formula, space group, case, method, result, lab value
Cd2OTe, "I-42d, No. 122", (103) surface, DFT-r2SCAN, surface energy 0.45 J m-2, -
CaFe2O4-type BaGd2O4, -, -, DFT-r2SCAN, net spin moment 0.00 μB/atom, -
CuCdAlTe3, "Cm, No. 8", (010) surface, "HSE06, as a correction to r²SCAN+rVV10", HSE06-calculated ionization energy (IE) 5.13 eV; electron affinity χ of the lowest-energy surface calculated with HSE06 3.49 eV, -
Hg2Nb2O7, "Fd-3m, No. 227", -, DFT-HSE06, calculated lowest direct bandgap 2.69 eV, -
PrHI2, "R3m, No. 160", -, DFT-r2SCAN, mass per unit volume 5.38 g/cc; energy relative to the most stable decomposition products -73 meV per atom, -
3R-gallium(II) selenide, -, -, DFT-HSE06, calculated bandgap energy 1.60 eV, band gap 2.1 eV (Photoluminescence)
ErPt2Si, "Pnma, No. 62", (110) surface, DFT-r2SCAN, surface energy 1.53 J m-2, -
BeZnSi2P4, I-4, -, DFT-HSE06, calculated bandgap energy 1.97 eV, -
CaTi2Ir2, I4/mmm, (001) surface, r²SCAN+rVV10, work function φ 3.12 eV, -
TaN2 (tantalum dinitride), "Pcca, No. 54", -, DFT-r2SCAN, heat of formation -0.26 eV atom⁻¹, -
Ir2SbO6, "C2/m, No. 12", -, DFT-HSE06, calculated bandgap energy 1.12 eV, -
Ti3Sn2O10, "Cmm2, No. 35", As_{Sn}, the study of a defect in HSE06 (with r²SCAN's lattice and size correction), "donor level below the CBM (HSE06) 0.73 eV; EA − E_VBM of the defect (HSE06) 2.71 eV; HSE06 ionization energy of the deepest defect level, measured from the nearer band edge 0.73 eV", -